Calculated properties

Compound & Space group & System & Theory & Remark & Result & lab value \\
\hline
Cs1 Fe1 Mn1 O6 & P-31m & - & HSE06 & not the ground state & largest spin moment on one atom 2.542 μB & - \\
C1 Er1 Ge1 Ru2 & Cmcm & - & PBEsol & - & volume 15.2 Å³/atom & - \\
Ce2AsCl2I & P4mm & +3% uniaxial strain along [001], other dimensions held & PBEsol & - & computed band gap 0.00 eV & - \\
Au1 Ge2 Sr1 & Cmcm & - & PBEsol & - & volume 22.5 Å³/atom & - \\
FeCo3Ni3 & P63/m & - & rVV10 & - & density of states within about 0.4 eV of the Fermi level 0.806 states/eV per atom; spin polarisation near the Fermi level -43.13 %; largest spin moment on one atom 2.601 μB & - \\
Al5 Co4 Ta1 & P4/mmm & +1% biaxial strain in the (001) plane, other dimensions held & HISS & - & density of states within about 0.2 eV of the Fermi level 0.228 states/eV per atom & - \\
Co1 Pd2 & Immm & spins up-up-down-down & PBEsol & - & mean distance to the nearest neighbour 2.620 Å & - \\
Cl & Cmce & at 1.5 GPa & HSE06+D3 & - & computed band gap 4.25 eV & - \\
CaIrO3-type MgGeO$_{3}$ & - & +0.5% biaxial strain in the (001) plane & HSE06 & - & computed band gap 4.61 eV & unstrained MgGeO3 (Pbca): optical gap = 5.68 eV (polycrystal, 295 K, diffuse reflectance) \\
Re1 S4 V1 & R3m & - & rev-vdW-DF2 & - & density of states within about 0.2 eV of the Fermi level 0.871 states/eV per atom & - \\
Cl1 Co1 Te1 & P2$_{1}$/m & - & rev-vdW-DF2 & - & lowest optical phonon at the zone centre (negative if imaginary) 101.8 cm⁻¹ & - \\
Ba1 O6 Sc2 Sn1 & P4/mmm & on the lattice of BaAl2SnO6 & optB88-vdW & - & computed band gap 0.00 eV & - \\
Ni1 Se4 Y5 & I4/m & - & HISS & - & volume 23.6 Å³/atom & - \\
Co3 Ir3 Mo2 & P-6m2 & - & r2SCAN & - & net magnetic moment 0.46 μB/atom & - \\
Ti2MoSiGe5 & C2 & - & PET-OMAD-S (machine-learned potential) & - & lowest optical phonon at the zone centre (negative if imaginary) 105.3 cm⁻¹ & - \\
Ba2 O1 Po1 & P4/nmm & - & PET-MAD-S 1.6 (machine-learned potential) & - & shear modulus (Hill average) 23.98 GPa; Young's modulus (Hill average) 59.87 GPa; elastic constant C11 66.26 GPa; elastic constant C12 42.84 GPa; elastic constant C13 14.34 GPa; elastic constant C33 82.03 GPa & - \\